| crystal | symmetry | system | measured | functional | volume [Å³ per atom] |
|---|---|---|---|---|---|
| GaCdCuS3 | No. 20 | - | - | r²SCAN+rVV10 | 20 |
| anti-K2NiF4-type Sr4Sb2O | - | - | - | r²SCAN0 | 30 |
| VCo | Cmmm | no spin | - | r2SCAN meta-GGA | 11 |
| IrLa2B10 | No. 55 | - | - | r2SCAN meta-GGA | 11 |
| Ca2Cs3Cl7 | No. 139 | - | - | r2SCAN meta-GGA | 34 |
| CrK3O4 | No. 42 | - | - | HSE06 hybrid DFT | 18 |
| SnHf2Er | No. 63 | - | - | r2SCAN meta-GGA | 23 |
| NaInO | Cmcm | - | - | r2SCAN meta-GGA | 17 |
| WTi3C4 | No. 166 | - | - | r2SCAN meta-GGA | 10 |
| CdP4 | No. 14 | - | volume = 20.67 Å³/atom (diffraction) | r2SCAN meta-GGA | 21 |
| Mn8Si2B3 | No. 59 | - | - | r2SCAN meta-GGA | 11 |
| Ti2Be3Ga | R-3m | - | - | r2SCAN meta-GGA | 12 |
| Mn9Nb2Ge8 | No. 62 | - | volume = 14.49 Å³/atom (diffraction) | r2SCAN meta-GGA | 15 |
| NiNb3Si3 | No. 12 | - | - | r2SCAN meta-GGA | 15 |
| NiRh2Te4 | C2/m | - | - | r2SCAN meta-GGA | 22 |
| NiNbGe | No. 62 | - | - | r2SCAN meta-GGA | 14 |
| Cu2AgPSe4 | No. 121 | - | - | r2SCAN meta-GGA | 22 |
| ZrP2Se6 | No. 146 | - | - | r2SCAN meta-GGA | 29 |
| Ag2CdSiTe4 | I-42m | - | - | HSE06 hybrid DFT | 32 |
| Na3Zn2O4 | Pnnm | - | - | r2SCAN meta-GGA | 12 |
| L21 GaTaCo2 | - | - | volume = 12.99 Å³/atom (diffraction) | r2SCAN meta-GGA | 13 |
| NaVO2 | R-3m | - | - | r2SCAN meta-GGA | 10 |
| Al3TiTh2 | No. 166 | - | - | revTPSS | 21 |
| MgSiF6 | R-3 | - | - | r2SCAN meta-GGA | 11 |
| Ba3Ni6V2O8(AsO4)4 | P1 | - | - | r2SCAN meta-GGA | 13 |
| GaSiO3 | P-31m | - | - | r2SCAN meta-GGA | 11 |
| In3Mg5 | No. 69 | - | - | r2SCAN meta-GGA | 22 |
| Cd2CaO3 | No. 44 | - | - | r²SCAN+rVV10 | 16 |
| NaCl-type BaO | - | - | - | r2SCAN meta-GGA | 21 |
| SrMg5Hg2 | Immm | - | - | r2SCAN meta-GGA | 25 |
| Ni2CuTe4 | No. 227 | - | - | r2SCAN meta-GGA | 23 |
| ZrFeF6 | No. 2 | - | - | r²SCAN+U | 16 |